Calculated properties

HSE06+D3(BJ) predicts that a sheet of VSn2S2Se4 (Cm) (2 layers) has a max. atomic spin moment m_s of 1.334 μB.

DFT-PBEsol gives Re substituting for Ta in wolframite-type ScTaO4 (P2/c) (1 in 4) (remark: doubtful: differences from other cells or methods may come from unequal k-meshes, smearings or other settings) a max. atomic spin moment m_s of 0.953 μB.

hybrid DFT (HSE06) predicts that tetragonal SrPbZnReO6 (I-4) has a max. atomic spin moment m_s of 0.885 μB.

DFT (r2SCAN) predicts that triclinic Cs4FeO3 (P-1) has a max. atomic spin moment m_s of 3.264 μB.

PBEsol+SOC predicts that Ga substituting for Fe in Ba3FeO4 (R-3c) (1 in 4) has a max. atomic spin moment m_s of 3.211 μB and a maximum absolute local orbital moment of 0.025 μB.

DFT-PBEsol gives langasite-type Ba3Fe3Si2TaO14 (remark: not the ground state) a max. atomic spin moment m_s of 3.694 μB.

DFT (r2SCAN) predicts that tetragonal TmVO4 (I4_1/amd) has a max. atomic spin moment m_s of 1.912 μB.

DFT (r2SCAN) gives rhenium on the silicon site in C-type Lu2Si2O7 (1 in 6) (remark: doubtful: two programs disagree under PBEsol) a max. atomic spin moment m_s of 0.510 μB.

MN15-L predicts that aluminum on the manganese site in cubic K2MnH6 (Fm-3m) (1 in 4) has a max. atomic spin moment m_s of 3.660 μB.

vdW-DF2 predicts that rhombohedral Ba2LaRuO6 (R-3) has a max. atomic spin moment m_s of 1.901 μB. Measurements on Ba2LaRuO6 (P-1) find an ordered moment of 1.96 μB (powder, for Ru, neutron diffraction).

hybrid DFT (HSE06) predicts that a (100)-oriented surface of tetragonal Cd4MnS4Se (I-4) (18.3 Å film) has a max. atomic spin moment m_s of 4.495 μB.

LDA+U predicts that a (100)-oriented surface of monoclinic MnAuO3 (P2_1/m) (4.4 Å film) (remark: not the ground state) has a max. atomic spin moment m_s of 3.769 μB.